Calculated properties

Q: What does HSE06+D3(BJ) give for tetragonal Au2BrI (P42cm, No. 101) (remark: doubtful: it relaxed to a cell whose proportions differ from the given one's by over 8%; without LO-TO splitting)?
A: The highest Γ-point phonon frequency is 237 cm⁻¹.

Q: What does PBEsol give for trigonal Ta2TiMoP4 (P3m1, No. 156) (remark: doubtful)?
A: The room-temperature resistivity is 58.6 micro-ohm cm.

Task: estimate the PBEsol result for tetragonal BaScSe2F (P4/mmm, No. 123).
Answer: C13 28.36 GPa, C33 154.2 GPa, C44 34.70 GPa, Poisson's ratio ν_H in the Hill approximation 0.245, longitudinal sound velocity v_l (polycrystalline) 4.869 km s⁻¹ and aggregate shear-wave velocity V_S 2.831 km s⁻¹

Q: What does r2SCAN give for full-Heusler NbFe2Al (Fm-3m, No. 225) (biaxial ε_∥ = -1%, (110) plane)?
A: The calculated E_gap is 0.48 eV.

Task: estimate the r2SCAN result for orthorhombic GaAlAs2 (Pmn21, No. 31).
Answer: volume per atom 22.8 Å^3/atom

Task: estimate the PBEsol result for quaternary Heusler MnCoNiAl.
Answer: formation energy per atom -0.36 eV per atom

Q: What does HSE06 give for tetragonal AlHfTaO6 (P42nm, No. 102)?
A: The calculated E_g^dir is 4.485 eV.

Q: What does HSE06 give for NiSnGe (F-43m) (remark: doubtful)?
A: The density of states N(E) averaged over approximately E_F ± 0.4 eV is 0.269 states/eV per atom.

Task: estimate the r2SCAN result for RuAsP (Pmn21) (+2% biaxial strain in the (001) plane).
Answer: strain energy E_s 15.49 meV atom⁻¹ and mean in-plane stress σ_∥ (positive = tensile) 7.756 GPa

Task: estimate the PBEsol result for tetragonal Ga3B4P7 (I-4m2, No. 119) ((100) plane strained biaxially by -3%, remaining dimensions unchanged) (remark: without LO-TO splitting).
Answer: highest Γ-point phonon frequency 739 cm⁻¹

Q: What does r2SCAN give for Sc2CdSi2 (P4/mbm)?
A: The formation energy per atom is -0.67 eV per atom.

Task: estimate the PBEsol result for chalcopyrite ZnSiP2 (I-42d) (+1% biaxial strain in the (001) plane).
Answer: strain energy E_s 1.424 meV atom⁻¹ and mean in-plane stress σ_∥ (positive = tensile) 1.366 GPa

Task: estimate the PBEsol result for cubic Rh2CuAl (Fm-3m, No. 225).
Answer: formation energy per atom -0.52 eV per atom

Task: estimate the HSE06 result for tetragonal Ca2AgIn (P4/mmm, No. 123) (remark: doubtful).
Answer: mean Fermi velocity ⟨v_F⟩ 4.778 10⁵ m/s

Q: What does PBEsol give for monoclinic Li2LaScTe4 (P2/m, No. 10) (remark: doubtful)?
A: The ε(0) is 25.5.

Q: What does PBEsol+D3(BJ) give for cubic CdO2 (Pa-3)?
A: The calculated E_gap is 1.24 eV.

Q: What does PET-OMat-S (machine-learned potential) give for orthorhombic CoNiVSi3 (I212121, No. 24)?
A: The aggregate shear-wave velocity V_S is 3.726 km s⁻¹ and the Debye temperature (elastic) is 523.5 K.

Q: What does TPSS give for cubic MnPd2In (Fm-3m, No. 225)?
A: The density of states N(E) averaged over approximately E_F ± 0.2 eV is 0.468 states/eV per atom, the mean Fermi velocity ⟨v_F⟩ is 7.233 10⁵ m/s, the spin polarization near the Fermi level is -21.75 % and the maximum atom-resolved spin moment is 3.921 μ_B.
Experimentally, it has an ordered moment of 4.3 μB (for Mn, by neutron diffraction).

Q: What does MACE-MPA-0 (machine-learned potential) give for tetragonal Rb2WOCl5 (I4mm, No. 107)?
A: The frequency of the lowest Γ-point optical mode (negative values denote imaginary frequencies) is -44.43 cm⁻¹.

Task: estimate the r2SCAN result for tetragonal NaCu2VSe4 (P-42m, No. 111) (in the unit cell of AgCu2VSe4).
Answer: calculated E_g^dir 1.305 eV

Task: estimate the TASK result for tetragonal Mg2CdO3 (I4/mmm, No. 139).
Answer: calculated E_gap 2.80 eV

Task: estimate the r2SCAN+rVV10+SOC result for tetragonal Pb2TiNbO6 (P4/mmm, No. 123) (biaxial ε_∥ = +2%, (001) plane).
Answer: volume per atom 13.0 Å^3/atom

Task: estimate the PBEsol result for GaAlBAs3 (P3m1).
Answer: volume per atom 19.7 Å^3/atom

Q: What does vdW-DF-C09 give for rhombohedral TiVMo2O6 (R3, No. 146) (remark: doubtful)?
A: The magnetization M is 0.10 μB per atom.

Q: What does rVV10 give for monoclinic PdGa2S4 (C2/m, No. 12)?
A: The bulk modulus B is 44 GPa.

Q: What does LDA give for rhombohedral Mg2Pb3S5 (R-3m, No. 166) ([1-100] axis strained uniaxially by +1%)?
A: The strain energy E_s is 0.569 meV atom⁻¹ and the stress along the uniaxial loading direction (positive for tension) is 0.801 GPa.

Task: estimate the PBEsol result for Pb6S2Te3Se (Cm).
Answer: aggregate shear-wave velocity V_S 1.858 km s⁻¹ and Debye temperature (elastic) 198.3 K

Task: estimate the PET-MAD-S 1.6 (machine-learned potential) result for Al6P5As (P-4m2) (remark: without LO-TO splitting).
Answer: highest Γ-point phonon frequency 490 cm⁻¹

Q: What does CAM-B3LYP give for wurtzite boron monophosphide (P63mc, No. 186) ([0001] axis strained uniaxially by +0.8%)?
A: The calculated E_g^dir is 6.681 eV.
When BP (F-43m) is measured, the smallest direct gap is 4.25 eV (film, photo- and electroreflectance).

Task: estimate the optB88-vdW result for tetragonal TaAgNiCu (I-4m2, No. 119).
Answer: calculated E_gap 0.00 eV

Q: What does PET-MAD-S 1.6 (machine-learned potential) give for trigonal CdHg3Zn2Te6 (P3m1, No. 156)?
A: The formation energy per atom is -0.38 eV per atom.

Task: estimate the PBEsol result for orthorhombic CsAuCuTe2 (Cmme, No. 67).
Answer: density of states N(E) averaged over approximately E_F ± 0.2 eV 0.404 states/eV per atom